Within PBEsol, FeSi (P6$_3$/mmc) (starting prototype: wurtzite) is found to have a V/N of 14.9 Å³ per atom.
Al$_2$Ga$_2$SSe$_3$ (P3m1) (external pressure of 1 GPa) was studied in PBEsol+D3, where its V/N equals 22.8 Å³ per atom.
Pb5CdS3Te3 (P3m1) was studied in r²SCAN+rVV10, where its V/N equals 28.9 Å³ per atom.
AuH$_2$Li (R-3m) was studied in PBEsol, where its V/N equals 10.0 Å³ per atom.
AgHfZr (P4/mmm) was studied in PET-MAD-S 1.6 (machine-learned potential), where its V/N equals 20.9 Å³ per atom.
HfAlGe (Cmcm) (+1.5% biaxial strain in the (001) plane) was studied in PET-OMat-S (machine-learned potential), where its V/N equals 18.3 Å³ per atom.
Within rVV10, Si7C5Ge2 (R3m) (at 2 GPa) is found to have a V/N of 13.6 Å³ per atom.
Within r2SCAN, InLaS$_2$ (R-3m) (biaxially strained by +3% in the (0001) plane) is found to have a V/N of 29.9 Å³ per atom.
HfMo4N4 (I4/m) was studied in PBEsol, where its V/N equals 10.8 Å³ per atom.
As4GeS8 (F-43m) (at 3 GPa) was studied in rSCAN, where its V/N equals 21.4 Å³ per atom.
Experiment gives unstrained UIr3B2 (P6/mmm) a volume of 13.24 Å³/atom (diffraction). UIr3B2 (P6/mmm) (+0.5% uniaxial strain along [0001]) was studied in OFR2, where its V/N equals 13.4 Å³ per atom.
As$_2$CuU (P4/nmm) was studied in SevenNet-0 (machine-learned potential), where its V/N equals 18.5 Å³ per atom.